DFT results

Formula; Space group; expt.; Theory; Calculated electronic band gap [eV]
Rb6B16N16Te3; #149; -; HSE06 hybrid DFT; 2.4
Rb2TeI6; #225; Rb2TeI6 (P4/mnc): optical gap 1.43 eV (optical); HSE06 hybrid DFT; 1.7
K7CuSc8Cl16F16; Fmm2; -; HSE06 hybrid DFT; 3.9
Hf2LiTe3; #194; -; r2SCAN+rVV10; 0.0
Th2N2S; P-3m1; -; HSE06 hybrid DFT; 2.4
Ga3InN4; #186; Ga3InN4 (alloy, P63mc): band gap 2.55 eV (film, 105 nm, 295 K, optical transmission); HSE06 hybrid DFT; 2.3
K4O(SO4); I-4; -; G0W0 with spin-orbit coupling; 4.0
Al2SrS4; #87; -; HSE06 hybrid DFT; 4.6
Cd4MgCl10; #166; -; G0W0 with spin-orbit coupling; 6.1
Ga2SeS2; #44; -; HSE06 hybrid DFT; 1.7
BiTlBrCl5; #12; -; DD-RSH-CAM with spin-orbit coupling; 2.2
MgMoN2; P63/mmc; -; HSE06 hybrid DFT; 1.2
Rb2GeSe3; #12; -; r2SCAN+rVV10; 1.8
GaCa3N3; #176; -; HSE06 hybrid DFT; 1.9
Ni3BiSb2Te; P3m1; -; r2SCAN meta-GGA; 0.0
AcCsTe2; #166; -; HSE06 hybrid DFT; 2.5
monoclinic ScOF; -; -; GW (G0W0 from r2SCAN); 7.4
ZnYRbTe3; #160; -; HSE06 hybrid DFT; 1.8
CaPb2I6; R-3m; -; DD-RSH-CAM with spin-orbit coupling; 2.8
AlCdI4; #2; -; HSE06+D3; 3.2
MnP-type PtSi; -; band gap 0 eV (B31, a metal, no gap); r2SCAN meta-GGA; 0.0
CaPb(BO3)2; R-3; -; HSE06 hybrid DFT; 3.7
KPaO3; Pm-3m; -; HSE06 hybrid DFT; 5.0
orthorhombic MgKCl3; -; -; DD-r2SCANH; 8.7
PtAc2; #166; -; r2SCAN meta-GGA; 0.0
NaLaS2; P2/m; -; an optimally tuned hybrid with spin-orbit coupling; 3.5
KLiO2; P63/mmc; -; HSE06 hybrid DFT; 3.5
NiTaNbSe6; R3m; -; r2SCAN+rVV10; 0.0
SnCsI3; #63; -; r2SCAN+rVV10; 1.8
Al2Ca3As4; #15; -; HSE06 hybrid DFT; 1.7
GaInS3; #164; GaInS3 (P61): band gap 2.73 eV (imaging spectroscopic ellipsometry); HSE06+D3; 1.7
LaLiO2; #14; -; HSE06 hybrid DFT; 5.2